{"compound": "GaIn4As5", "space_group": "Imm2, #44", "method": "PET-OMat-S (machine-learned potential)", "bulk modulus [GPa]": 50}
{"compound": "spinel zinc ferrite", "measured": "formation enthalpy -1179 kJ/mol (298 K)", "method": "PW91", "remark": "not the ground state; doubtful: it includes the strain energy of another functional's geometry", "formation energy [eV per atom]": -1.44}
{"compound": "CaAl2PbSi", "space_group": "P3m1", "system": "(11-20) surface, 8.7 Å film", "method": "PBE", "surface energy [J/m²]": 0.55}
{"compound": "CdMg2O3", "space_group": "P21/m, #11", "method": "PBEsol", "mean distance from Cd to its 6 nearest neighbours [Å]": 2.307}
{"compound": "In2SeS", "space_group": "P3m1", "system": "neutral In vacancy (site 3 of 4), 32-atom cell", "method": "LDA", "remark": "doubtful", "net spin moment of the cell [μB]": 0.000, "largest spin moment on one atom [μB]": 0.000}
{"compound": "(110)-oriented cubic potassium hexafluorosilicate surface", "system": "8.6 Å film", "measured": "bulk K2SiF6 (Fm-3m): optical gap 9.6 eV (powder, 7.3 K, exciton peak in synchrotron VUV luminescence excitation spectrum)", "method": "r2SCAN+D4", "calculated smallest direct gap [eV]": 7.857}
{"compound": "Ti4GeC3", "space_group": "P-43m", "system": "Sb substituting for Ge, 1 in 4", "method": "PBE", "substitution energy [eV]": -0.03}
{"compound": "CuPt-ordered Ga2PAs", "space_group": "R3m", "system": "neutral P vacancy, 28-atom cell, from the pure elements", "method": "r2SCAN", "formation energy [eV]": 4.05}